Computed values

## VMoF6 in No. 148, +0.75% [11-20] uniaxial strain
MACE-MPA-0 (machine-learned potential) results
average volume per atom: 14 Å3/atom

## CoPtCu2 in No. 12
SevenNet-0 (machine-learned potential) results
average volume per atom: 13 Å3/atom

## zirconium trialuminide (Al3Zr) in No. 123
DFT (r2SCAN) results
average volume per atom: 18 Å3/atom
lab value: Al3Zr (I4/mmm): volume 17.28 Å³/atom (diffraction)

## Al5N4As in I-4m2
DFT (PBEsol) results
average volume per atom: 12 Å3/atom

## Al3PSb2 in P3m1, +0.8% uniaxial strain along [0001]
DFT (PBEsol) results
average volume per atom: 26 Å3/atom

## Ag2SnH6 in No. 164
MACE-MPA-0 (machine-learned potential) results
average volume per atom: 14 Å3/atom

## indium arsenate (InAsO4) in No. 65
DFT (LDA) results
average volume per atom: 11 Å3/atom

## LaY2In3 in No. 123
PET-OMat-S (machine-learned potential) results
average volume per atom: 28 Å3/atom

## K2Cd2OSe2 in C2/m, -1.5% biaxial strain in the (010) plane
DFT (PBEsol) results
average volume per atom: 24 Å3/atom

## InGa2Al3As6 in No. 156, under biaxial strain of +4.5% in the (0001) plane
PBEsol+D3(BJ) results
average volume per atom: 25 Å3/atom

## molybdenum diphosphide (MoP2) in No. 36
r2SCAN+D3(BJ)-ATM results
average volume per atom: 15 Å3/atom

## Hf2MoTl in No. 65
MS-PBEl results
average volume per atom: 20 Å3/atom